Within HSE06, ScAlO3 (space group P63/mmc) is found to have a calculated smallest valence-to-conduction band separation at the same k-point of 6.29 eV.
Within the study of doping limits (r2SCAN, against HSE06's band edges), La2H2TeF2 (space group R-3m) is found to have a p-type pinning level E<sub>pin</sub> − E<sub>VBM</sub> of 1.43 eV.
A (0001)-oriented surface of rhombohedral AlCr<sub>2</sub>VO<sub>6</sub> (space group R3, rhombohedral) was studied in r2SCAN (remark: may be polar), where its E<sub>surf</sub> equals 1.78 J m-2.
Within a learned potential, on a structure that the potential relaxed and DFT didn't, orthorhombic ScTi<sub>5</sub>N<sub>4</sub> (space group Pmmm, orthorhombic) is found to have a MLIP-relaxed volume (no DFT relaxation) of 11.70 Å3/atom, a formation energy from a machine-learning potential on its own relaxed structure without DFT relaxation of -1.561 eV per atom and a ML-potential decomposition energy (negative if stable, structure relaxed by the potential and not by DFT) of 35 meV per atom.
Within the study of doping limits (r2SCAN, against HSE06's band edges), tetragonal KInSe<sub>2</sub> (space group I4/mcm, tetragonal) is found to have an n-type doping limit below the CBM of 0.37 eV.
alpha-TbB<sub>3</sub>O<sub>6</sub> was studied in HSE06 (remark: 4f levels left out), where its calculated band gap E<sub>g</sub> equals 7.55 eV.
Within r2SCAN+rVV10, trigonal Bi<sub>3</sub>Mg<sub>2</sub>Br<sub>4</sub> (space group P3, trigonal) is found to have a net magnetization of 0.00 μB/atom.
Within HSE06, trigonal Ir<sub>2</sub>Si<sub>3</sub> (space group P-3m1, trigonal) is found to have a calculated band gap E<sub>g</sub> of 0.00 eV.
Within r2SCAN+rVV10, a (01-12)-oriented surface of rhombohedral Bi<sub>3</sub>B<sub>4</sub>Br<sub>5</sub> (space group R3, rhombohedral) is found to have an E<sub>surf</sub> of 0.20 J m-2.
monoclinic NaSn<sub>6</sub>Ge<sub>24</sub>MoTe<sub>32</sub> (space group Cm, monoclinic) was studied in r2SCAN+rVV10, where its cell volume per atom equals 28.3 Å3/atom.
monoclinic AgBi<sub>2</sub>O<sub>6</sub> (space group C2/m, monoclinic) was studied in r2SCAN, where its E<sub>f</sub> equals -0.61 eV per atom.
Within PBEsol, tetragonal CaOs<sub>2</sub>Ge<sub>2</sub> (space group I4/mmm, tetragonal) is found to have a modulus of rigidity of 55 GPa and a Young's modulus of elasticity of 146 GPa.
A (11-23)-oriented surface of hexagonal Zr<sub>5</sub>N<sub>6</sub> (space group P6<sub>3</sub>/mmc, hexagonal) was studied in r2SCAN, where its workfunction equals 2.79 eV.
Within PBEsol, SmThGe2 (space group Cmcm) is found to have a K<sub>0</sub> of 86 GPa.
A (100)-oriented surface of tetragonal La<sub>2</sub>MnO<sub>4</sub> (space group P4<sub>2</sub>/ncm, tetragonal) was studied in r2SCAN+U, where its E<sub>surf</sub> equals 0.84 J m-2.
In experiments on BaF2 (fluorite, Fm-3m), the surface energy is 0.28 J/m² (controlled cleavage). Within r2SCAN, a (331)-oriented surface of frankdicksonite (BaF<sub>2</sub>) is found to have an E<sub>surf</sub> of 0.45 J m-2.
Measurements on Ba2PbO4 (I4/mmm) find a volume of 17.53 Å³/atom (diffraction). Within r2SCAN, Ruddlesden-Popper Ba<sub>2</sub>PbO<sub>4</sub> (space group I4/mmm, tetragonal) is found to have a cell volume per atom of 17.8 Å3/atom.
The (120) surface of PbHg10Ge4Te20 (space group I-4) was studied in r2SCAN, where its ionization potential (IP) equals 4.97 eV.
In the lab, NaVO3 (C2/c) shows a formation enthalpy of -1145.8 kJ/mol (298 K). alpha-NaVO3 (space group C2/c) was studied in r2SCAN+U, where its E<sub>f</sub> equals -2.39 eV per atom.
Within r2SCAN, ScAl3C3 (space group P63/mmc) (temperature: 300, doping: 20) is found to have a Fermi surface complexity factor at room temperature for a hole concentration of 10²⁰ cm⁻³ of 1.5, a p-type PF_max (300 K, τ = 10 fs) of 4.5 μW/(cm K²), a peak thermoelectric power factor (PF) for holes along the most favourable axis at room temperature with a constant relaxation time of 10 fs of 10.2 μW/(cm K²) and a p-type power factor anisotropy at room temperature (best-axis peak over worst-axis value at the same doping) of 6.3.
In experiments on SrMnO3 (6-layer polytype, P63/mmc), the bulk modulus is 143.7 GPa (powder, synchrotron XRD in diamond anvil cell). Within r2SCAN+U, rhombohedral SrMnO<sub>3</sub> (space group R-3m, rhombohedral) is found to have a K<sub>0</sub> of 123 GPa.
Within r2SCAN, rhombohedral Ta<sub>3</sub>NbMn<sub>4</sub>Co<sub>8</sub>Sb<sub>8</sub> (space group R3m, rhombohedral) is found to have a density of 9.31 g cm⁻³, a signed distance to the hull of all other phases (positive above) of 4 meV per atom, a crystal binding energy relative to isolated atoms of 4.49 eV per atom and a total DOS at the Fermi energy of 0.42 per eV per atom.
Within r2SCAN, rhombohedral Zr<sub>3</sub>Hg<sub>2</sub>C<sub>2</sub> (space group R-3m, rhombohedral) is found to have a cell volume per atom of 17.3 Å3/atom.
A (010)-oriented surface of orthorhombic Ba<sub>3</sub>NTe (space group Cmcm, orthorhombic) was studied in PBEsol, where its workfunction equals 1.68 eV.